| crystal | symmetry | functional | V/N [Å³ per atom] | experiment |
|---|---|---|---|---|
| C₅H₅BF₄KNO | Pbcm | r2SCAN+rVV10 | 11.1 | volume 11.51 Å³/atom (98 K, diffraction) |
| SrYMg₂ | P4/mmm | r2SCAN | 31.6 | - |
| MnNpO₄ | Cmmm | r2SCAN+U | 12.8 | - |
| Mg4Pt2GaAl | P-6m2 | r2SCAN | 17.7 | - |
| CsBeCrS₃ | Cmcm | r2SCAN | 21.9 | - |
| CsK₄ReO₆ | C2/m | r2SCAN | 17.7 | - |
| MgRhSi | P4/nmm | r2SCAN | 16.3 | - |
| Sc₆SnAs₂Se₃ | C2/m | r2SCAN | 21.4 | - |
| USI₃ | Imma | r2SCAN+rVV10 | 40.5 | - |
| CaGa₂Al₂ | I4/mmm | r2SCAN | 19.7 | volume 20.16 Å³/atom (diffraction) |
| CaSc5Pd6 | Cmmm | r2SCAN | 18.4 | - |
| Cr2W3O12 | R-3 | r2SCAN+U | 17.0 | - |
| K₄PuO₅ | P1̄ | r2SCAN+U | 17.7 | - |
| LaSnH | Cmcm | r2SCAN | 21.3 | - |
| NbNi₄Zn₃ | R3̄m | r2SCAN | 12.3 | - |
| Hf₂Pt₃ | Cmcm | r2SCAN | 17.6 | - |
| RbTlThCl6 | P-31c | r2SCAN+rVV10 | 35.2 | - |
| NiTe₂Se₂ | C2/m | r2SCAN+rVV10 | 25.3 | - |
| Hg₃(PO₄)Cl | P2₁3 | r2SCAN | 16.2 | volume 15.83 Å³/atom (diffraction) |
| Eu₂Co₃O₈ | C2/m | r2SCAN+U | 11.4 | - |
| C₃₁H₃₂BrN₃O₃ | P1 | r2SCAN+rVV10 | 9.3 | - |
| PdAu₃Sn₄ | P2/c | r2SCAN | 21.7 | - |
| Lu₂Ni₃B₆ | Cmmm | r2SCAN | 10.1 | volume 10.29 Å³/atom (diffraction) |
| InTaO₄ | I4₁md | r2SCAN | 12.3 | InTaO4 (P2/c): volume 11.98 Å³/atom (diffraction) |